DFT results

r2SCAN-L run on PtCu3 in Pm-3m, -1.2% biaxial strain in the (001) plane (remark: doubtful) finished: mean Fermi velocity = 5.904 10⁵ m/s
r²SCAN run on wurtz-stannite MgCu2SiS4 finished: lattice constant a = 7.543 Å, lattice constant b = 6.406 Å, lattice constant c = 6.170 Å, density = 3.428 g/cm³, mean distance to the nearest neighbour = 2.215 Å, shortest distance from Cu to its first shell of neighbours = 2.286 Å [lab value: a = 7.563, b = 6.448, c = 6.179 Å (single crystal, single-crystal X-ray diffraction, on the paper's own axes), density 3.392 g/cm³ (orthorhombic, from X-ray cell)]
DD-RSH-CAM run on trigonal lithium ruthenium fluoride LiRuF6 in P312 finished: calculated band gap = 7.70 eV
GGA-PBEsol run on In6P3As2Sb in Pmm2 finished: shear modulus (Hill average) = 26.85 GPa, Young's modulus (Hill average) = 69.77 GPa, Poisson's ratio (Hill average) = 0.299, Vickers hardness (empirical estimate) = 4.055 GPa, longitudinal speed of sound in a polycrystal = 4.222 km/s, transverse speed of sound in a polycrystal = 2.261 km/s